Calculated properties

HSE predicts that rhombohedral Pd₂AgCuIn (#160) has a density of states within about 0.4 eV of the Fermi energy of 0.311 states/eV per atom.

GGA-PBEsol gives monoclinic K₄NaLiP₂ (#12) (remark: doubtful: the cell and its end members may not have kept one structure) an excess enthalpy over a mechanical mixture of P63/mmc K₂NaP and P63/mmc K₂LiP of 6.021 meV per atom.

r²SCAN predicts that the neutral Mg vacancy in rhombohedral MgSc₂Au₄Al (#166) (32-atom cell) has a density of states within about 0.4 eV of the Fermi energy of 0.432 states/eV per atom.

LDA predicts that a neutral Hf-on-Pd antisite in HfTiMoPd (P4mm) (32-atom cell) has a density of states within about 0.4 eV of the Fermi energy of 0.767 states/eV per atom.

r²SCAN+rVV10 predicts that monoclinic MnNi₄Si₄Ge₂ (#5) has a density of states within about 0.4 eV of the Fermi energy of 0.350 states/eV per atom, a spin polarization near the Fermi level of -10.55 % and a maximum atom-resolved spin moment of 4.087 μB.

GGA-PBEsol predicts that the (010) surface of Co2PtNi3 (Amm2) (5.1 Å film) has an avg. NN distance rNN of 2.352 Å, a separation of the film's two opposite outermost atomic planes of 4.011 Å and a shortest interatomic distance of 2.288 Å.

GGA-PBEsol predicts that substitutional Ge on the Al site (12-fold site) in monoclinic UFe₄Al₈ (#12) (1 in 16) has a lattice constant a of 9.902 Å, a length of lattice vector b of 8.616 Å, a c-axis lattice parameter of 4.935 Å, an average distance from the dopant site to its 12 nearest neighbors of 2.706 Å and a lattice volume change on a per-atom basis of -0.175 %.

vdW-DF3-opt2 gives the (001) surface of Nb5In2 (C2/m) (14.7 Å film) (remark: doubtful: it includes the strain energy of another functional's geometry) a γ_surf of 2.15 J m⁻².

GGA-PBEsol predicts that the neutral Ba vacancy in cubic Ba₃Nb₄O₁₂ (#229) (38-atom cell, from the pure elements) has an energy of formation of 4.28 eV.

GGA-PBEsol gives a (101) film of HfPt2 (about 13 Å thick ({301} on the underlying tetragonal axes), with Pd for the outermost Pt) a density of states within about 0.2 eV of the Fermi energy of 0.428 states/eV per atom.

N12 predicts that substitutional Sb on the Se site in rhombohedral HfSeH₂ (#160) (1 in 16) (remark: doubtful) has a total magnetization of the cell of 0.144 μB and a maximum atom-resolved spin moment of 0.019 μB.

SevenNet-0 (machine-learned potential) predicts that Rh2NiAl3 (P4/mmm) has a G_VRH of 36.63 GPa, an E_VRH of 102.8 GPa, an elastic stiffness constant C11 of 206.2 GPa, an elastic stiffness constant C12 of 170.8 GPa, an elastic stiffness constant C13 of 160.5 GPa and an elastic stiffness constant C33 of 196.3 GPa.

HSE12 predicts that a (112̄0)-oriented rhombohedral HfTi₃C₂N₂ surface (#160) (7.7 Å film) has a vacuum work function of 3.26 eV.

optB88-vdW predicts that a 2D slab of rhombohedral tantalum diselenide (TaSe₂) (#166) (2 layers) has a vacuum work function of 4.98 eV. Experimentally, TaSe2 (P63/mmc) has a work function of 5.5 eV (film, 4 layers, in-situ ultraviolet photoemission).

r²SCAN predicts that the (010) surface of MgCd3HgTe5 (Cm) (9.2 Å film) has a γ_surf of 0.26 J m⁻².

r²SCAN gives a (110)-oriented orthorhombic LaYNiCu surface (#38) (8.5 Å film) a density of states within about 0.2 eV of the Fermi energy of 1.000 states/eV per atom.

r²SCAN predicts that substitutional Pb on the In site in tetragonal indium monoxide (InO) (#139) (10% Pb) has a lattice constant a of 3.939 Å, a c-axis lattice parameter of 9.736 Å, an average distance from the dopant site to its 4 nearest neighbors of 2.308 Å and a lattice volume change on a per-atom basis of 3.681 %.

HSE gives Co2FeNi6 (P-1) a net spin moment of 1.28 μ_B/atom.

r²SCAN predicts that the (100) surface of TiTa (Cmmm) (9.3 Å film) has a γ_surf of 2.22 J m⁻².

GGA-PBEsol predicts that cubic InNiGe (#216) has a density of states within about 0.2 eV of the Fermi energy of 0.342 states/eV per atom, a Fermi velocity averaged over the Fermi surface of 9.055 10⁵ m/s, a G_VRH of 33.84 GPa, an E_VRH of 91.55 GPa, an elastic stiffness constant C11 of 160.3 GPa and an elastic stiffness constant C12 of 75.42 GPa.

r²SCAN predicts that monoclinic Y₂Nb₂C₃ (#12) has a density of states within about 0.2 eV of the Fermi energy of 0.436 states/eV per atom.

SevenNet-0 (machine-learned potential) predicts that a neutral Fe-on-Ni antisite in tetragonal FePtPdNi (#119) (32-atom cell, from the pure elements) has an energy of formation of 0.25 eV.

HSE predicts that orthorhombic Au₃SbBi₂ (#63) has a density of states within about 0.4 eV of the Fermi energy of 0.371 states/eV per atom.

r²SCAN+rVV10 predicts that a (112̄0)-oriented rhombohedral Co₂Cu₃Al₂ surface (#160) (6.5 Å film) has a vacuum work function of 4.42 eV.

r²SCAN gives a neutral O vacancy (site 2 of 3) in Sr3Mn2O7 (I4/mmm) (48-atom cell) (remark: not the ground state) an average outward breathing displacement of the defect's nearest neighbours of 0.140 Å and a largest host-atom relaxation distance of 0.164 Å.

HISS gives hexagonal Ta₂V₃Sn (#194) a density of states within about 0.4 eV of the Fermi energy of 0.814 states/eV per atom.

HSE predicts that Mg5Rh6Cu (Immm) (remark: doubtful: it includes the strain energy of another functional's geometry) has an E_form of -0.48 eV/atom.

optB88-vdW gives a (112̄0)-oriented trigonal Ta₂W surface (#164) (9.1 Å film) (remark: doubtful: it includes the strain energy of another functional's geometry) a γ_surf of 2.79 J m⁻².

GGA-PBEsol predicts that a (010)-oriented orthorhombic HfCo₆Ga₅ surface (#65) (12.2 Å film) has a γ_surf of 1.69 J m⁻².

PBEsol+U gives orthorhombic Co₂HfCSi (#63) a density of states within about 0.4 eV of the Fermi energy of 0.675 states/eV per atom.

r²SCAN predicts that substitutional Ge on the As site (site 1 of 2) in tetragonal Ba₈AgAs₅ (#82) (10% Ge) has a total magnetization of the cell of 1 μB.

HSE predicts that a (010)-oriented monoclinic InGa₂Al₂Sb₅ surface (#8) (6.6 Å film) has an avg. NN distance rNN of 2.671 Å, a separation of the film's two opposite outermost atomic planes of 5.129 Å and a shortest interatomic distance of 2.638 Å.